{"compound": "Li2LuCl5 (lithium lutetium chloride)", "space_group": "I4/m, No. 87", "system": "(100) surface, 8.1 Å slab", "method": "PBE", "calculated min. direct gap [eV]": 3.697}
{"compound": "zircon-type HfSiO4 (110) surface", "system": "4.7 Å slab", "method": "PBE", "calculated min. direct gap [eV]": 3.916}
{"compound": "GeSiO4 (001) surface", "space_group": "P21, No. 4", "system": "7.0 Å slab", "method": "PBE0@PBE", "calculated min. direct gap [eV]": 5.679}
{"compound": "SnGe (tin germanide)", "space_group": "R-3m, No. 166", "system": "(0001) surface, slab thickness 14.1 Å, H-passivated", "method": "PBE+D3(BJ)", "remark": "doubtful: the gap is so narrow that the bands may be crossed or inverted", "calculated min. direct gap [eV]": 0.073}
{"compound": "chalcopyrite ZnGeP2 (110) surface", "space_group": "I-42d, No. 122", "system": "3.9 Å slab", "method": "PBEsol", "calculated min. direct gap [eV]": 1.336, "experiment": "bulk ZnGeP2 (chalcopyrite, I-42d): smallest direct gap 2.37 eV (298 K)"}
{"compound": "corundum-type In2O3", "space_group": "R-3c", "system": "(0001) surface, 9.7 Å film", "method": "PBEsol", "calculated min. direct gap [eV]": 1.448, "experiment": "bulk In2O3 (cubic, Ia-3): band gap 2.8 eV (direct)"}
{"compound": "InTe", "space_group": "P-6m2", "system": "sheet, 1 layer", "method": "HSE06@PBE", "calculated min. direct gap [eV]": 2.227, "experiment": "InTe (P63/mmc): band gap 1.8 eV (film, 2 layers, scanning tunnelling spectroscopy)"}
{"compound": "AgTlSe (silver thallium selenide)", "space_group": "Pnma, No. 62", "method": "LDA", "calculated min. direct gap [eV]": 0.514}
{"compound": "Li2NbBiO6 (lithium niobium bismuth oxide)", "space_group": "R-3, No. 148", "system": "(11-20) surface, 5.3 Å slab", "method": "PBE0@PBE", "calculated min. direct gap [eV]": 3.241}
{"compound": "tetragonal YOCl (100) surface", "space_group": "P4/nmm, No. 129", "system": "9.8 Å slab", "method": "PBEsol", "calculated min. direct gap [eV]": 4.561}
{"compound": "ilmenite-type MgGeO3", "space_group": "R-3", "system": "(0001) surface, 4.6 Å film", "method": "HSE06@PBE", "calculated min. direct gap [eV]": 4.905, "experiment": "bulk MgGeO3 (Pbca): optical gap 5.68 eV (polycrystal, 295 K, diffuse reflectance)"}
{"compound": "2H-WTe2", "system": "2D form, 3-layer stack", "method": "PBE", "calculated min. direct gap [eV]": 1.068}
{"compound": "SnSi2Ge3 (010) surface", "space_group": "Imm2, No. 44", "system": "slab thickness 18.2 Å, H-passivated", "method": "HSEsol", "calculated min. direct gap [eV]": 1.022}
{"compound": "theta-Al2O3 (100) surface", "system": "5.8 Å slab", "method": "HSE06", "calculated min. direct gap [eV]": 6.004, "experiment": "bulk Al2O3 (sapphire, R-3c): band gap 9.0 eV"}
{"compound": "Mg2H2O3", "space_group": "P-3m1, No. 164", "system": "2D form, 1-layer", "method": "LDA", "remark": "doubtful", "calculated min. direct gap [eV]": 3.833}
{"compound": "GeSiCSn (11-20) surface", "space_group": "R3m, No. 160", "system": "3.8 Å slab", "method": "PBEsol", "calculated min. direct gap [eV]": 0.914}